{"compound": "high-temperature clinoenstatite (magnesium metasilicate)", "system": "(1 1 0)-oriented surface", "method": "r²SCAN", "surface energy [J m⁻²]": 1.05}
{"compound": "BiScO3", "space_group": "R3c", "method": "r²SCAN", "ΔE_f [eV per atom]": -2.54}
{"compound": "hexagonal GST-147", "space_group": "P-3m1", "method": "vdW-DF-cx", "ΔE_f [eV per atom]": -0.12, "expt.": "formation enthalpy = -135.32 kJ/mol (layered tetradymite-like, 298 K, silver-saturated, extrapolated from 455-505 K, EMF of galvanic cells)"}
{"compound": "C14 Zn2Ti (10-11) surface", "method": "PBEsol", "surface energy [J m⁻²]": 1.87}
{"compound": "calcium tungstate (CaWO4)", "space_group": "I41/a", "method": "derived from G0W0 from HSE06", "G0W0 correction to the HSE06 band gap [eV]": 1.20}
{"compound": "BiCaLi", "space_group": "Pnma", "method": "HSE06", "calculated energy band gap [eV]": 1.08}
{"compound": "zirconium silicate (ZrSiO4)", "space_group": "I41/amd", "method": "evGW0 from r2SCAN", "smallest direct gap from eigenvalue self-consistent GW0 [eV]": 7.95}
{"compound": "chalcopyrite zinc tin arsenide (1 0 0) surface", "method": "r2SCAN+rVV10", "surface energy [J m⁻²]": 0.84}
{"compound": "Ho3O4Cl", "space_group": "Cmcm", "method": "HSE06", "remark": "4f levels left out", "calculated direct band gap [eV]": 5.66}
{"compound": "full-Heusler GaFeCo2", "method": "r²SCAN", "maximum local magnetic moment [Bohr magnetons]": 2.95, "net magnetization [T]": 1.32, "magnitude of the spin polarisation of the Fermi-level density of states [%]": 6.4, "expt.": "net moment = 1.26 μB/atom"}
{"compound": "BaSr3Y2Os2O12", "space_group": "Pn-3", "method": "r²SCAN", "maximal altermagnetic spin-splitting energy [eV]": 0.04, "mean altermagnetic band splitting [eV]": 0.007, "stabilization energy of the best altermagnetic state over the best non-altermagnetic state [meV per magnetic atom]": 11.2}
{"compound": "GaTi2N MAX phase", "method": "HSE06 with spin-orbit coupling", "HSE06 band gap including spin–orbit coupling [eV]": 0.00}
{"compound": "Fe2LiI6", "space_group": "C2/c", "method": "HSE06", "calculated energy band gap [eV]": 1.99}
{"compound": "ZnLi2SiTe4", "space_group": "I-42m", "method": "r2SCAN+rVV10", "magnetic moment [μB per atom]": 0.00}
{"compound": "Mn3Pt7", "space_group": "Cmmm", "method": "r²SCAN", "bulk modulus K [GPa]": 213}
{"compound": "V2Cu5O10", "space_group": "P-1", "method": "r2SCAN+U", "ΔE_f [eV per atom]": -1.44}
{"compound": "ZnSc2S", "space_group": "Cmcm", "method": "r²SCAN", "magnetic moment [μB per atom]": 0.00}
{"compound": "Zn2CaP2", "space_group": "P-3m1", "method": "AFQMC on cohesion (with the RPA's size correction)", "E_coh (AFQMC) [eV per atom]": 3.05, "fraction of the cohesive energy due to electron correlation [%]": 45.1}
{"compound": "Ni5GeO10B2", "space_group": "Pmc21", "method": "r2SCAN+DMFT at 600 K", "fractional character of one magnetic ion type at the poorer band-gap edge from DMFT [%]": 0.00}
{"compound": "Ge3Te4", "space_group": "P-3m1", "method": "r2SCAN+rVV10", "ΔE_f [eV per atom]": -0.01}
{"compound": "TiZrC", "space_group": "R3m", "method": "r²SCAN", "calculated energy band gap [eV]": 0.00}
{"compound": "strontium selenate (SrSeO4)", "space_group": "I41/a", "method": "r²SCAN", "bulk modulus K [GPa]": 77}
{"compound": "GaAuI4", "space_group": "P2/c", "method": "G0W0 from r2SCAN", "calculated direct–fundamental quasiparticle gap difference (G₀W₀, electron–hole interaction neglected) [eV]": 0.00}
{"compound": "ZrSbSe (0 1 0) surface", "space_group": "Immm", "method": "r2SCAN+rVV10", "vacuum work function [eV]": 4.66}